{"compound": "PdNiF6", "space_group": "R-3", "method": "r²SCANh", "calculated band gap [eV]": 2.9}
{"compound": "Rh2CdSn3", "space_group": "Fmmm", "method": "HSE06", "volume [Å³/atom]": 21}
{"compound": "YZrIr2Al", "space_group": "I-4m2", "system": "uniaxial [001] strain of -2.4%", "method": "mBEEF", "remark": "doubtful", "energy relative to the unstrained cell [meV/atom]": 5.329}
{"compound": "In3Ga2AlP6", "space_group": "P-4m2", "method": "PET-OMat-S (machine-learned potential)", "elastic constant C44 [GPa]": 48.67, "Poisson's ratio (Hill average)": 0.269, "Vickers hardness (empirical estimate) [GPa]": 5.653, "longitudinal speed of sound in a polycrystal [km/s]": 5.371, "transverse speed of sound in a polycrystal [km/s]": 3.022, "elastic Debye temperature [K]": 349.4}
{"compound": "tetragonal BaPbO3", "space_group": "I4/mcm", "system": "-1% biaxial strain in the (100) plane", "method": "r2SCAN", "remark": "without LO-TO splitting", "highest zone-center phonon [cm-1]": 638}
{"compound": "MgSnBr6", "space_group": "R-3", "system": "(0001) in-plane biaxial strain of -3%", "method": "HISS+SOC", "calculated smallest direct gap [eV]": 2.749, "energy relative to the unstrained cell [meV/atom]": 6.945, "mean in-plane stress, positive in tension [GPa]": -1.440}
{"compound": "SrRuO3 (monostrontium ruthenate)", "space_group": "I4/mcm", "experiment": "SrRuO3 (orthorhombic): saturation moment per atom 0.28 μB (low temperature)", "method": "r²SCAN+SOC", "magnetic moment [μB/atom]": 0.4}
{"compound": "Mo3SSe3Te2", "space_group": "P3m1", "system": "at the lattice parameters of Zr3SSe3Te2", "method": "r²SCAN+rVV10", "remark": "without LO-TO splitting", "highest zone-center phonon [cm-1]": 236}
{"compound": "CdBe3Te4", "space_group": "Pmm2", "method": "PBEsol", "elastic Debye temperature [K]": 267.3}
{"compound": "Ca3SnTe4", "space_group": "I-42m", "method": "PBEsol", "formation energy [eV/atom]": -1.0}
{"compound": "t-lanthanum orthovanadate", "experiment": "LaVO4 (P21/c): optical gap 3.4 eV (roughly, from a Tauc plot that assumes an indirect gap, at room temperature, by diffuse reflectance, on a polycrystal)", "method": "DD-r²SCANH+SOC", "calculated band gap [eV]": 5.7}
{"compound": "ordered Mg0.5Zn0.5O", "space_group": "P3m1", "method": "r2SCAN", "volume [Å³/atom]": 12}